First-principles data

1. tetragonal CsN3: r2SCAN average volume per atom 21.8 A^3/atom
2. orthorhombic PbCs2ClI2Br3 [Fmm2]: HSE06 average volume per atom 41.8 A^3/atom
3. orthorhombic InLaSb2Te6 [Imm2]: HISS average volume per atom 33.5 A^3/atom
4. Y4Ge2Br3Cl [Cm]: HSE06+D3(BJ) average volume per atom 27.2 A^3/atom
5. hexagonal Nb4B2SnTe [P-6m2]: rev-vdW-DF2 average volume per atom 16.5 A^3/atom
6. rhombohedral In2GaNaCl6 [R-3]: PBEsol average volume per atom 25.4 A^3/atom
7. CsSbCl6 [R-3]: PBEsol+D3(BJ) average volume per atom 27.2 A^3/atom
8. MnCoSi4 [P4/mmm]: r2SCAN average volume per atom 12.6 A^3/atom
9. orthorhombic Al5Co [Pmmm]: PET-OMat-S (machine-learned potential) average volume per atom 14.7 A^3/atom
10. cubic Al3Zr: r²SCAN+SOC average volume per atom 17.0 A^3/atom [measured: Al3Zr (I4/mmm): volume = 17.26 Å³/atom (diffraction)]
11. ZrVSn [I4/mmm]: optB86b-vdW average volume per atom 19.4 A^3/atom
12. orthorhombic Ga2ZnGeN4 [Pmm2]: optPBE-vdW average volume per atom 11.9 A^3/atom